DFT (PBEsol) run on W3Fe5 (No. 123) finished: atomic volume = 12.6 Å³ per atom
PET-OMat-S (machine-learned potential) run on Y2AlN3 (No. 71), +2.4% biaxial strain in the (010) plane finished: atomic volume = 13.3 Å³ per atom
DFT-LDA run on copper gallium sulfide (CuGaS2) (No. 166) finished: atomic volume = 18.6 Å³ per atom; vs experiment: CuGaS2 (I-42d): volume 18.75 Å³/atom (diffraction)
DFT (PBEsol) run on Sr3Si5 (No. 189) finished: atomic volume = 24.5 Å³ per atom
TM run on MgNiPdAl (No. 139) finished: atomic volume = 13.8 Å³ per atom
MACE-MPA-0 (machine-learned potential) run on Pd2InAl (No. 194) finished: atomic volume = 17.4 Å³ per atom
r²SCAN+rVV10+SOC run on TaNbP2 (No. 25), +1.5% biaxial strain in the (010) plane finished: atomic volume = 16.0 Å³ per atom
rVV10 run on KHgSb (P63/mmc) finished: atomic volume = 34.7 Å³ per atom
HSE06 hybrid DFT run on Ca2ZnNiRu (No. 8) finished: atomic volume = 20.5 Å³ per atom
HSE06 hybrid DFT run on VZn2Ga (P4/mmm) finished: atomic volume = 13.9 Å³ per atom
rVV10 run on GeSiC3 (No. 166) finished: atomic volume = 10.6 Å³ per atom
HSEsol run on Ba2MoCuN (No. 123) (remark: doubtful) finished: atomic volume = 25.7 Å³ per atom
PET-MAD-S 1.6 (machine-learned potential) run on Zr2RuZn (P4/mmm) finished: atomic volume = 17.9 Å³ per atom
PET-OMAD-S+D3(BJ) (machine-learned potential) run on rhombohedral alite (tricalcium silicate), -2.4% biaxial strain in the (10-10) plane finished: atomic volume = 12.8 Å³ per atom; vs experiment: unstrained Ca3SiO5 (R3m): volume 13.10 Å³/atom (diffraction)
GFN1-xTB (tight binding) run on 3R graphite (carbon), at 1.5 GPa finished: atomic volume = 8.1 Å³ per atom; vs experiment: C (R-3m) at ambient pressure: volume 8.74 Å³/atom (diffraction)
rev-vdW-DF2 run on Sr2CuSi (No. 38) finished: atomic volume = 28.0 Å³ per atom